Simulation summary

formula	symmetry	system	lab value	method	remark	calculated band gap Eg [eV]
CdGaSbS	R3m	-	-	r2SCANh	-	0.98
AlGaTe2	Cm	-	-	HSE06+D3	-	1.39
ordered Cu₂CdSi₀.₅Ge₀.₅S₄	Amm2	with the lattice vectors of Cu₄Zn₂SiGeS₈	-	HSE	-	2.26
In₂GaBNP₃	P1	(010) in-plane biaxial strain of -2%	-	GGA-PBEsol	-	0.18
W₃Si₅C₈	P3m1	-	-	HSEsol	-	0.00
xenon difluoride (XeF₂)	I4/mmm	under 8 GPa	-	B1WC	-	3.54
barium iron tantalate (Ba₂FeTaO₆)	P4/mmm	(001) biaxial strain, ε∥ = +1.6%, ε⊥ = 0	-	PBEsol+DMFT	not the ground state	0.00
SrPbBi₂	P4/mmm	with the lattice vectors of SrGaBi₂	-	TM	-	0.00
ordered Ga₀.₈₇₅Al₀.₁₂₅Te₀.₁₂₅Se₀.₈₇₅	P3m1	under 4 GPa	-	GW (G0W0 from r2SCAN)	-	1.34
lithium hydride (LiH)	Fm3̄m	-	-	GGA-PBEsol	-	2.72
BaCa₂Cd	Cmcm	-	-	r2SCAN-L	-	0.00
tetragonal bilayer strontium ruthenate	-	+5.4% shear deformation between [110] and [001]	-	r²SCAN	-	0.00
AuInF₅	P4/n	-	-	r2SCAN+D3(BJ)	doubtful: a missing or small moment may come from starting with too little spin, or none	0.00
Ir₃Co₄	Immm	under 3 GPa	-	r²SCAN	-	0.00
ZrTiO4	I41md	-	ZrTiO4 (alloy, Pbcn): band gap = 3.65 eV (diffuse reflectance at room temperature)	GGA-PBEsol	-	2.34
Ga₆As₃P₂Sb	Cm	-	-	HSE	-	0.83
YLuCu₂Si₂	P6̄m2	with the lattice vectors of LuScCu₂Si₂	-	GGA-PBEsol	-	0.00
Co₅Pd	P4/mmm	(110) in-plane biaxial strain of +1.5%	-	GGA-PBEsol	-	0.00
Sc2W2BC2	P1	-1.6% biaxial strain in the (001) plane	-	HSE	-	0.00
Ta3Nb2Fe	Cmmm	no spin	-	r²SCAN	-	0.00
Ba₃Ag₃Cd₂InGe₆	F222	+3.38% shear deformation between [010] and [100]	-	TASK	-	0.00
Zn₃SSe₂	P3m1	-	-	HSE	-	2.50
trigonal selenium	P3₁21	+3% shear deformation between [112̄0] and [0001]	unstrained Se (hexagonal selenium, P3121): band gap = 1.8 eV (quoted experimental value)	rev-vdW-DF2	doubtful: it relaxed to a cell whose proportions differ from the given one's by over 8%	0.38
Ac₂SeTeCl₂	P3̄m1	-	-	TASK	-	2.28
MgBi₂Te₄	R3̄m	-	-	optB88-vdW	-	0.56
NaCaHfNbO₆	F4̄3m	-	-	HSE06@PBE	-	4.44
MgHg₂Se₃	P3̄m1	-	-	PBEsol+D3(BJ)	-	0.00
zinc silicate-II	-	ε_[001] = -2%, uniaxial	unstrained Zn2SiO4 (willemite, R-3): band gap = 5.4 eV	GGA-PBEsol	-	2.71
TiWNiSi₃	Amm2	-	-	BEEF-vdW	-	0.00
C₂H₆Zn	P2₁/c	-	-	DD-RSH-CAM	-	7.16
ordered PbSnSe₀.₅S₁.₅	I4/mmm	with the lattice vectors of Ca₂Sn₂SeS₃	-	WC	-	0.00
CoPt₄Cu₃	P3m1	-	-	PBEsol+DMFT	-	0.00